Simulation summary

- tetragonal RuZrSr₂O₆ (#123): GGA-PBEsol (remark: not the ground state) N(E) within ~0.2 eV of E_F 0.381 states/eV per atom, spin polarisation near the Fermi level 6.92 %, maximum site-projected spin moment 0.983 Bohr magnetons
- monoclinic Mo₂WN₃ (#12), C2/m order with 33% unlike pairs: r²SCAN N(E) within ~0.4 eV of E_F 0.443 states/eV per atom, relative energy taking the C2/m atomic ordering with 50% unlike-species pairs as zero 0.448 meV/atom
- cubic InLi₃ (#225): GGA-PBE crystallographic density D_x 3.071 g/cm³, mean nearest-neighbour distance 2.877 Å, cell length a 6.644 Å, mean bond length between the In site and its 8 nearest neighbours 2.877 Å
- Cd4InGaO6 (P2/m): GGA-PBEsol N(E) within ~0.4 eV of E_F 0.166 states/eV per atom
- orthorhombic SnSi₃ (#31): GGA-PBE (remark: doubtful: the gap is so narrow that the bands may be inverted) average electron effective mass 0.30 m0
- orthorhombic SnO₂ (#20): PET-OMat-S (machine-learned potential) V/N 23.3 Å^3/atom; vs observed: SnO2 (P42/mnm): volume = 11.92 Å³/atom (diffraction)
- GaAlN2 (P3m1), +2% biaxial strain in the (0001) plane: PET-MAD-S 1.6 (machine-learned potential) strain-induced change in total energy 11.33 meV/atom, average in-plane stress (σ_xx + σ_yy)/2 (tensile > 0) 8.077 GPa
- tetragonal PdIrMn₂ (#123): GGA-PBE maximum site-projected spin moment 3.290 Bohr magnetons
- ScInAl2O6 (R3), +2% biaxial strain in the (10-10) plane: GGA-PBEsol (remark: doubtful) reciprocal of the direction-averaged inverse hole effective mass 1.899 m0
- tetragonal Sn₃CuO₄ (#99), +1% biaxial strain in the (001) plane: SCAN N(E) within ~0.2 eV of E_F 0.203 states/eV per atom
- orthorhombic Co₇PtSi₄ (#25): GGA-PBEsol cell length a 3.653 Å, lattice constant b 4.826 Å, c 7.454 Å, crystallographic density D_x 9.097 g/cm³, mean nearest-neighbour distance 2.301 Å
- cubic GaIrCu₂ (#225), at 15 GPa: PET-OMAD-S (machine-learned potential) V/N 11.9 Å^3/atom
- monoclinic BiSb (#11): MACE-MPA-0 (machine-learned potential) V/N 34.9 Å^3/atom
- orthorhombic Pb₂PTaO₆ (#38): GGA-PBEsol crystallographic density D_x 8.463 g/cm³, mean nearest-neighbour distance 1.894 Å, cell length a 8.161 Å, lattice constant b 5.758 Å, c 6.032 Å, mean bond length between the P site and its 6 nearest neighbours 2.130 Å
- MgO, +3% uniaxial strain along [111]: LDA reciprocal of the direction-averaged inverse hole effective mass 0.850 m0, strain-induced change in total energy 8.580 meV/atom, stress along the uniaxial loading direction (positive for tension) 10.53 GPa
- MoS₂, 2D sheet, -1% uniaxial strain along a shortest lattice vector: GFN1-xTB (tight binding) lowest optical-branch frequency at the BZ center (negative for an imaginary mode) 241.8 cm-1
- trigonal Zn₃SSeTe (#156): r²SCAN V/N 23.5 Å^3/atom
- cubic FeNi (#221): GGA-PBE magnetic moment 1.74 Bohr magnetons per atom; vs observed: Fe0.5Ni0.5 (alloy, Fm-3m): saturation moment per atom = 1.69 μB (experimental value quoted from Swartzendruber et al.)
- Sb₂Te₃, 2D sheet: r²SCAN ionization potential (IP) 5.13 eV
- tetragonal NbTa₂K₃Se₉ (#123): GGA-PBEsol (remark: without LO-TO splitting) highest optical phonon frequency at Γ 243 cm-1
- 1T-PtS₂: GFN1-xTB (tight binding) (remark: doubtful: it relaxed to a cell whose proportions differ from the given one's by over 8%) V/N 16.1 Å^3/atom; vs observed: volume = 18.26 Å³/atom (diffraction)
- orthorhombic SnSiGe₂ (#25): GGA-PBEsol bulk modulus K 64 GPa
- monoclinic CaBrCl (#10), -1.2% biaxial strain in the (001) plane: rSCAN (remark: doubtful) reciprocal of the direction-averaged inverse hole effective mass 1.752 m0
- rhombohedral InCuO₂ (#160): GGA-PBE V/N 14.3 Å^3/atom; vs observed: InCuO2 (R-3m): volume = 13.60 Å³/atom (diffraction)